Computed values

With WC, we obtain for ZrMn6Ge6 (space group P6/mmm) (spins 120° order) a net magnetization of 0.0 μB per atom. Calculations on C10H12N2 (space group P21/c) with r2SCAN+D3(BJ) yield a unit-cell parameter a of 5.013 angstrom, a lattice parameter b of 7.277 angstrom, a cell length c of 11.17 angstrom, a mass per unit volume of 1.314 g/cm^3, a mean distance to the closest neighbouring atom of 1.095 angstrom and a lattice parameter β (conventional cell) of 96.78 deg. With TM, we obtain for alpha-Al (at 5 GPa) a V/N of 15 Å3/atom. Measurements on Al (Fm-3m) at ambient pressure find a volume of 16.60 Å³/atom (diffraction). With r2SCAN+SOC, we obtain for LaCoIr (space group Imma) (at 5 GPa) a D(E) averaged from about 0.2 eV below to about 0.2 eV above EF of 0.896 states/eV per atom. With EV93, we obtain for NaTbSe2 (space group R-3m) a net magnetization of 1.5 μB per atom. Calculations on NiZrGeAs (space group P4/nmm) with DFT-PBEsol yield a V/N of 16 Å3/atom. Calculations on Eu2Pd2Ag (space group C2/c) with DFT-PBEsol yield an aggregate compressional wave velocity VP of 3.302 km/s, a polycrystalline shear wave velocity of 1.607 km/s and a Debye temperature derived from elastic moduli of 192.1 K. Calculations on Nb5Se4 (space group I4/m) with DFT-HSE06 yield a theoretical VBM–CBM gap of 0.0 eV. As measured, Nb5Se4 (I4/m) has a band gap of 0 eV (a metal, no gap). With DFT-r2SCAN, we obtain for Bi8Te3 (space group R-3m) (at 6 GPa) a relative change in volume ΔV/V0 of -12.38 %. With DFT-r2SCAN, we obtain for Ta8Nb3 (space group C2/m) a shortest center-to-vertex distance in the Nb coordination polyhedron of 2.823 angstrom and a distance from Nb to its farthest first-shell neighbor of 2.871 angstrom. Calculations on RbSeO2F (space group P21/m) (+1.6% biaxial strain in the (001) plane) with DFT-HSE06 yield a V/N of 22 Å3/atom. Calculations on BaAu3Ni2 (space group P6/mmm) with MS1 (remark: doubtful: the cells may be in different spin or electronic states, so their differences needn't come from the stated change) yield a D(E) averaged from about 0.2 eV below to about 0.2 eV above EF of 0.550 states/eV per atom. With r2SCAN+D3(BJ), we obtain for TaFeTe2 (space group P3m1) (spins parallel) a V/N of 24 Å3/atom. With DFT (LDA), we obtain for IrCoRhAl4 (space group Amm2) (+2% biaxial strain in the (001) plane, other dimensions held) a D(E) averaged from about 0.2 eV below to about 0.2 eV above EF of 0.467 states/eV per atom. With r2SCAN+SOC, we obtain for AgAlS2 (space group Pna21) a V/N of 21 Å3/atom. In the lab, AgAlS2 (P3m1) shows a volume of 18.14 Å³/atom (diffraction). With B3LYP, we obtain for Hg3SeTe2 (space group I-4m2) a theoretical minimum vertical band gap of 0.261 eV.